First-principles data

crystal & space group & theory & remark & volume [Å^3/atom] & measured \\
\hline
beta-MoB & #63 & DFT-PBEsol & - & 10 & MoB (I41/amd): volume = 10.23 Å³/atom (diffraction) \\
Mg2HfGeO6 & #8 & DFT-PBE & - & 12 & - \\
ordered EuSe0.5S0.5 & #123 & DFT-PBEsol & - & 25 & - \\
MoPt2-type VNi2 & - & MEAM (force field) & doubtful: it relaxed to a cell whose proportions differ from the given one's by over 8% & 12 & volume = 11.57 Å³/atom (diffraction) \\
cubic double perovskite Ba2MgWO6 & - & PET-MAD-S 1.6 (machine-learned potential) & - & 13 & volume = 13.32 Å³/atom (diffraction) \\
ZrGe2SiO8 & #47 & DFT-PBE & - & 10 & - \\
Ge2As2O & Cmc21 & DFT-PBEsol & - & 21 & - \\
ordered InSe0.75S0.25 & #8 & PET-MAD-S 1.6+D3(BJ) (machine-learned potential) & - & 28 & - \\
Ta3Nb3CN2 & #143 & DFT-PBEsol & - & 13 & - \\
K2AlF5 & P4/mmm & PBE+D3(BJ) & - & 17 & volume = 16.45 Å³/atom (diffraction) \\
indium gallium oxide (InGaO3) & #161 & MACE-MPA-0 (machine-learned potential) & - & 11 & InGaO3 (P63/mmc): volume = 11.42 Å³/atom (diffraction) \\
L10 FeNi & - & PET-OMat-S (machine-learned potential) & - & 11 & volume = 11.49 Å³/atom (diffraction) \\
Na2Ag2Sb4Se7S & #8 & PET-OMat-S (machine-learned potential) & - & 25 & - \\
cubic BaTiO3 & Pm-3m & DFT-r2SCAN & - & 13 & volume = 12.86 Å³/atom (diffraction) \\
Si2CGe & #160 & MACE-MPA-0 (machine-learned potential) & - & 15 & - \\
cadmium tin oxide (Cd2SnO4) & #227 & BLYP & - & 15 & Cd2SnO4 (Pbam): volume = 12.51 Å³/atom (diffraction) \\